Computed values

We ran DFT (PBEsol) on PtRh in R-3m (+1.6% biaxial strain in (0001), no Poisson relaxation) and found that its density of states within about 0.2 eV of the Fermi level is 1.726 states/eV per atom, its mean Fermi velocity is 4.171 10⁵ m/s, its energy relative to the unstrained cell is 14.06 meV/atom and its mean in-plane stress, positive in tension is 9.665 GPa.

We ran r2SCAN meta-GGA on CoPt3Si4 in Pm ([010]–[001] shear strain: +3%) and found that its density of states within about 0.2 eV of the Fermi level is 0.248 states/eV per atom.

We ran SevenNet-0 (machine-learned potential) on Ca2N2W in C2/m (+1.5% biaxial strain parallel to (100)) and found that its volume is 17 Å³/atom.

We ran DFT (PBEsol) on Cd3Ni4Si3 in Pm (+0.8% biaxial strain parallel to (100)) and found that its lattice constant a is 5.416 Å, its lattice constant b is 3.916 Å, its lattice constant c is 6.872 Å, its density is 7.476 g/cm³, its mean distance to the nearest neighbour is 2.399 Å and its shortest distance from Cd to its first shell of neighbours is 2.611 Å.

We ran MACE-MPA-0 (machine-learned potential) on F4K2Pd in I4/mmm and found that its lowest optical phonon at the zone centre (negative if imaginary) is 72.83 cm⁻¹.

When Cs2O in Pnma is calculated with SevenNet-l3i5+D3(BJ) (machine-learned potential), the formation energy is -1.0 eV/atom. Measurements on Cs2O (R-3m) find a formation enthalpy of -345.9 kJ/mol (298 K, thermochemical tables).

When Mn4Nb5P4 in I4/m is calculated with DFT (PBE), the lattice constant a is 9.927 Å and the lattice constant c is 3.582 Å.

We ran PBE+U on Fe2LiO8V3 in R3m and found that its lattice constant a is 6.005 Å and its lattice constant c is 14.77 Å.

We ran DFT (PBEsol) on Mo2W3 in Fmmm (-2% biaxial strain parallel to (001)) and found that its density of states within about 0.2 eV of the Fermi level is 0.534 states/eV per atom and its mean in-plane stress, positive in tension is -11.63 GPa.

When Hf2NbO8Zr in Pmm2 (+2.4% biaxial strain in (010), no Poisson relaxation) is calculated with DFT-LDA, the mean distance to the nearest neighbour is 2.044 Å, the shortest distance from Hf to its first shell of neighbours is 2.044 Å and the longest distance from Hf to its first shell of neighbours is 2.407 Å.

When BaLa3Sb3S in P-6m2 (at 3 GPa) is calculated with DFT (PBE), the lattice constant a is 5.395 Å, the lattice constant c is 11.90 Å, the density is 5.268 g/cm³, the mean distance to the nearest neighbour is 2.992 Å, the shortest distance from S to its first shell of neighbours is 2.786 Å and the longest distance from S to its first shell of neighbours is 3.115 Å.

When Ag3Cu2NiSb2 in Amm2 is calculated with PET-OMat-S (machine-learned potential) (remark: doubtful: it relaxed to a cell whose proportions differ from the given one's by over 8%), the volume is 17 Å³/atom.

When GeSiTi2 in Pmmm is calculated with r2SCAN meta-GGA, the formation energy is -0.5 eV/atom.

When α-quartz O2Si in P3_221 (+1.6% biaxial strain in (0001), no Poisson relaxation) is calculated with DFT-LDA, the mean distance to the nearest neighbour is 1.604 Å, the shortest distance from O to its first shell of neighbours is 1.604 Å and the longest distance from O to its first shell of neighbours is 1.608 Å.

We ran PET-OMat-S (machine-learned potential) on Y3Sc3InN7 in R3m (-1.5% biaxial strain in the (0001) plane) and found that its energy relative to the unstrained cell is 7.302 meV/atom and its mean in-plane stress, positive in tension is -6.134 GPa.

We ran DFT (PBE) on antiperovskite Cr3GaN in Pm-3m (+3% uniaxial strain along [111], other dimensions held) and found that its calculated band gap is 0.0 eV.

When Ga2NP in P-4m2 (uniaxial strain ε = -1.2% along [100]) is calculated with DFT (PBE), the energy relative to the unstrained cell is 1.242 meV/atom and the uniaxial stress, positive in tension is -2.112 GPa.

We ran DFT (PBE) on GaAlN2 in P3m1 and found that its hole mass (harmonic mean over directions) is 0.651 m_e.

We ran DFT (PBE) on tetragonal O2Zr (-1.2% biaxial strain parallel to (001)) and found that its volume is 11 Å³/atom. Measurements on unstrained O2Zr (P42/nmc) find a volume of 11.16 Å³/atom (diffraction).

When Nb2O9Pb3Zr in P4mm is calculated with DFT (PBEsol), the volume is 14 Å³/atom.

We ran DFT-LDA on GeHf2O6 in C222 and found that its mean electron effective mass is 0.63 m_e.

When BaCaHf2O6 in Amm2 is calculated with r2SCAN meta-GGA (remark: without LO-TO splitting), the highest zone-center phonon frequency is 796 cm-1.

We ran SCAN on Se4SiSn in C2 (remark: doubtful: it includes the strain energy of another functional's geometry) and found that its formation energy is -0.3 eV/atom.

When β-GaNaO2 is calculated with HSE06@PBE, the calculated band gap is 4.6 eV.